Computed values

At the HSE06@PBE level, YSi2TaO8 (I-4m2, No. 119) shows a computed lowest direct band-gap energy E_dir of 5.522 eV.

According to GLLB-SC, SnHfO2S (P4/mmm, No. 123) (external pressure of 2 GPa) has a mh* (harmonic average over directions) of 0.152 m_0.

According to SCAN, CoAg (Amm2, No. 38) has a computed bandgap of 0.00 eV.

According to PBE+U, SrVSi3O9 (P-6c2) has a lattice constant a of 6.574 Å and a cell length c of 9.827 Å.

At the LAK level, monoclinic AlNbO4 (-1.2% [100] uniaxial strain) shows a mean atomic volume of 11.8 Å³ per atom.

At the PBE level, CSi3 (P3m1, No. 156) (under biaxial strain of +1.2% in the (0001) plane) shows a computed bandgap of 0.00 eV.

At the LDA level, a sheet of Bi2Te3 (+1% biaxial strain in its plane) shows a computed bandgap of 0.75 eV.

At the Stillinger-Weber (force field) level, ordered Cd0.6Hg0.4Te (R3m, No. 160) shows a K0 of 42 GPa.

When unstrained Zn3P2 (P42/nmc) is measured, the volume is 18.59 Å³/atom (diffraction). According to PBEsol, tetragonal Zn3P2 (under biaxial strain of +1% in the (100) plane) has a mean atomic volume of 18.1 Å³ per atom.

In the lab, ZrGeO4 (I41/a) shows a bulk modulus of 238 GPa (high-pressure angle-dispersive powder X-ray diffraction). According to rigid-ion Morse (force field), ZrGeO4 (P21) (remark: doubtful: it relaxed to a cell whose proportions differ from the given one's by over 8%) has a K0 of 258 GPa.

Experimentally, Ir (Fm-3m) has a volume of 14.15 Å³/atom (diffraction). According to r2SCAN, hcp Ir (P6_3/mmc, No. 194) has a mean atomic volume of 14.4 Å³ per atom.

According to PBE, Sr2PtPd3As4 (Cm, No. 8) has a mean atomic volume of 20.7 Å³ per atom.